1. monoclinic Ag₂B₂S₃Te(10-1) slab (space group C2): DFT-r2SCAN specific surface energy 0.27 J/m^2
2. 1T-zirconium ditelluride (space group P-3m1): r2SCAN+D4 computed E_gap 0.00 eV
3. monoclinic SSiTe (space group P2₁/c): strained cells' levels (r2SCAN, without spin-orbit coupling) electron deformation potential 0.8 eV
4. orthorhombic Gd₂O₅Zr (space group Cmcm): Boltzmann equation in the hybrid HSE06 ratio of coherences' conductivity κ_C to total lattice thermal conductivity at 300 K (Boltzmann equation, HSE06) 3.52 %, mean relative phonon linewidth at 300 K (BTE, HSE06) 2.02 %
5. Zr2Si (space group I4/mcm): DFT-r2SCAN current spin polarisation (positive for majority spin) 0.00 %, lowest intraband plasma frequency over all polarization directions 2.77 eV, largest principal value of the plasma frequency tensor 4.69 eV, ρλ product 19.5 10⁻¹⁶ Ω m², resistivity times electron mean free path along the axis where the product is smallest 11.9 10⁻¹⁶ Ω m², ρ × λ (worst-case axis) 28.7 10⁻¹⁶ Ω m²
6. cubic InTe (indium monotelluride) (space group Fm-3m): linear response in r2SCAN λ_ep (r2SCAN) 0.79 [measured: electron–phonon coupling constant = 0.63 (cubic rocksalt, by McMillan's formula, specific heat with McMillan formula)]
7. hexagonal Ir₃Th₇ (space group P6₃mc): DFT-r2SCAN V/N 27.7 Å³ per atom
8. trigonal Ca₂CdO₃ (space group P-3m1): DFT-r2SCAN net magnetization 0.00 μB/atom
9. orthorhombic Cd₃O₇Zr₂ (space group Cmc2₁): DFT-HSE06 computed lowest direct bandgap 3.60 eV, computed band gap in the presence of spin-orbit coupling 3.59 eV
10. monoclinic Ag₂HgS₂Se₂Si (space group C2): Boltzmann equation in r2SCAN mean relative phonon linewidth at 300 K (BTE, r2SCAN) 14.49 %
11. hexagonal Cu₂Sn(10-12) slab (space group P6₃/mmc): r2SCAN+rVV10 (remark: perhaps lowered by a distortion) specific surface energy 0.26 J/m^2
12. Ag2CdZn (space group P4/mmm): DFT-r2SCAN current spin polarisation (positive for majority spin) 0.00 %, lowest intraband plasma frequency over all polarization directions 7.86 eV, largest principal value of the plasma frequency tensor 8.81 eV, ρλ product 10.1 10⁻¹⁶ Ω m², resistivity times electron mean free path along the axis where the product is smallest 9.4 10⁻¹⁶ Ω m², ρ × λ (worst-case axis) 11.8 10⁻¹⁶ Ω m²
13. monoclinic FeTiO₃ (iron(II) titanate) (space group Cc): r2SCAN+U compression modulus 180 GPa [measured: FeTiO3 (R-3): bulk modulus = 177 GPa (high-pressure X-ray diffraction)]
14. orthorhombic Ge₂MnPd₃(010) slab (space group Pmc2₁): DFT-r2SCAN specific surface energy 1.25 J/m^2
15. monoclinic Ca₃MoO₆ (space group P2₁/c): DFT-HSE06 computed lowest direct bandgap 4.12 eV, computed band gap in the presence of spin-orbit coupling 3.89 eV, theoretical density 4.06 g/cm3, decomposition energy (negative if stable) 21 meV per atom
16. orthorhombic CaGe₂Pt (space group Immm): DFT-r2SCAN highest Γ-point phonon frequency without LO–TO splitting 266 cm^-1, lowest optic-mode frequency ω_opt,min 59 cm^-1, Ca vibrational wavenumber (in phase with its own images) 175.8 cm^-1